Benchmark for CaCo2Si2 (I4/mmm)

Lattice constant a: expt.: 3.916 Å (X-ray diffraction); 3.92 Å | calculated: DFT (PBEsol) 3.845 Å; r2SCAN meta-GGA 3.866 Å
Lattice constant c: expt.: 9.918 Å (X-ray diffraction); 9.92 Å | calculated: DFT (PBEsol) 9.812 Å; r2SCAN meta-GGA 9.881 Å